1. AlN: r²SCAN bulk modulus B 211 GPa; vs experimental value: bulk modulus = 209 GPa (wurtzite, ultrasonics)
2. Ag₃BO₃ (space group R32): SevenNet-0 (machine-learned potential) E_form -0.9 eV/atom
3. SnO, two-dimensional (2D) nanosheet, in-plane ε_xx = ε_yy = -0.5%: DFT-LDA min. optical phonon freq. at Γ (imag. as negative) 94.73 1/cm
4. InHgO (space group Cmme), at p = 9 GPa: GGA-PBE calculated E_gap 0.0 eV
5. CoCu (space group C2/m), shear strain of +1.12% between the [001] and [010] directions: EAM (force field) elastic strain energy 0.251 meV per atom, τ 0.627 GPa
6. InB₃N₄ (space group P-43m): HSE06@PBE calculated E_g^dir 4.690 eV
7. SnSiGeAs₄ (space group P2), -1% (001) biaxial strain: SevenNet-l3i5+D3(BJ) (machine-learned potential) elastic strain energy 1.084 meV per atom, average of the two in-plane principal stresses (tension taken as positive) -0.726 GPa
8. Ti2Nb3N5 (space group C2/m), -1% uniaxial strain along [100]: r²SCAN volume per atom 10 Å^3/atom
9. 4H-ZnS (space group P6₃mc), shear strain of +4.5% between the [11-20] and [1-100] directions: r2SCAN+D4 elastic strain energy 4.243 meV per atom, τ 1.560 GPa
10. ordered W₀.₂₅Mo₀.₇₅S₂ (space group P-6m2): LAK directionally averaged hole effective mass (harmonic mean) 0.766 m_e
11. Cd5SeTe4 (space group R3m): GGA-PBEsol volume per atom 33 Å^3/atom
12. ordered Al₀.₂Sc₀.₈N (space group R-3m): PET-OMat-S (machine-learned potential) volume per atom 11 Å^3/atom
13. ZnO: GGA-PBE volume per atom 12 Å^3/atom; vs experimental value: volume = 11.90 Å³/atom (293 K, diffraction)
14. Y₃CoAu₅ (space group R-3): GGA-PBE highest spin moment of any atom 1.650 Bohr magnetons
15. β-quartz SiO₂: LAK E_form -3.1 eV/atom; vs experimental value: SiO2 (alpha, P3121): formation enthalpy = -910.94 kJ/mol (298 K)
16. C₃Si (space group P-4m2), -2% (001) biaxial strain: GFN1-xTB (tight binding) volume per atom 8 Å^3/atom
17. Mo₃S₄Se₂ (space group P-3m1): DFT-LDA (remark: doubtful: it includes the strain energy of another functional's geometry) E_form -0.7 eV/atom
18. Ag5CuGaSn (space group Pmm2), -0.75% uniaxial strain along [100]: GGA-PBE length of lattice vector a 4.643 Å, b 5.976 Å, unit-cell edge length c 5.099 Å, theoretical density 9.288 g/cm^3, mean distance to the closest neighbouring atom 2.835 Å, d_min(Ga–first shell) 2.796 Å
19. cubic CsO₄Cl, +3.6% (111) biaxial strain: GW (G0W0@PBE) calculated E_gap 8.4 eV
20. pyrite-type IrO₂, +2% biaxial strain in (111), no Poisson relaxation: GGA-PBEsol elastic strain energy 17.49 meV per atom, average of the two in-plane principal stresses (tension taken as positive) 13.79 GPa
21. EuOs₂Si₂ (space group Fddd): PBE+U E_form -0.5 eV/atom
22. Mn2PdCo (space group Pmmm): GGA-PBE (remark: not the ground state) density of states within about 0.2 eV of the Fermi energy 1.467 states/eV per atom, mean Fermi speed 2.547 10⁵ m/s, spin polarisation in the vicinity of the Fermi level -4.27 %, highest spin moment of any atom 2.471 Bohr magnetons
23. Ni2In-type Mn2Sn (space group P63/mmc): revTPSS spin polarisation in the vicinity of the Fermi level -2.91 %, highest spin moment of any atom 3.103 Bohr magnetons
24. rock-salt LaAs (space group Fm-3m): GGA-PBE longitudinal wave speed c_L in a polycrystal 4.460 km s⁻¹, transverse elastic wave velocity in the polycrystal 2.587 km s⁻¹, elastic Debye temperature θ_D 276.1 K
25. NaCl-type CuI: PBE+D2 (remark: doubtful) density of states within about 0.2 eV of the Fermi energy 0.269 states/eV per atom
26. MgZn (space group R-3m), at 5 GPa: r²SCAN volume per atom 17 Å^3/atom
27. ordered In₀.₇₅Ga₀.₂₅Te (space group P3m1), -1% (0001) biaxial strain: PBE+D3(BJ) volume per atom 33 Å^3/atom
28. TiCu₂Al (space group P4mm): GGA-PBEsol E_form -0.2 eV/atom
29. TiBiAl₂O₆ (space group P4/mmm): r²SCAN magnetization M 0.1 μB per atom
30. Ru₆PbGe (space group P-6m2): GGA-PBE mean distance to the closest neighbouring atom 2.722 Å, length of lattice vector a 5.617 Å, unit-cell edge length c 4.427 Å, Ru-site bond length averaged over the 12 nearest neighbours 2.775 Å
31. NbCrCSi (space group P4/mmm): GGA-PBE theoretical density 5.926 g/cm^3, mean distance to the closest neighbouring atom 2.289 Å, length of lattice vector a 3.238 Å, unit-cell edge length c 4.946 Å, Cr-site bond length averaged over the 6 nearest neighbours 2.351 Å
32. SnMoS3Se (space group P3m1), at 6 GPa: PBE+D3(BJ) volume per atom 18 Å^3/atom